How well do first-principles methods describe Ba2ErTaO6 (Fm-3m)?

Lattice constant a: calculated: GGA-PBEsol 8.387 Å | experiment: 8.422 Å (experimental value quoted from Mukherjee); 8.424 Å (experimental value quoted from Doi and Hinatsu)